BaAgAlAs2 (Cccm) / HSE06 / mean atomic volume: 24 Å^3/atom
Ag3Sn (#194) / r2SCAN+rVV10 / mean atomic volume: 18 Å^3/atom [experiment: Ag3Sn (Pmmn): volume = 18.49 Å³/atom (diffraction)]
MgZrTiB6 (P6mm) / r2SCAN / mean atomic volume: 10 Å^3/atom
SO2 (#41) / r2SCAN+rVV10 / mean atomic volume: 17 Å^3/atom [experiment: volume = 18.45 Å³/atom (143 K, diffraction)]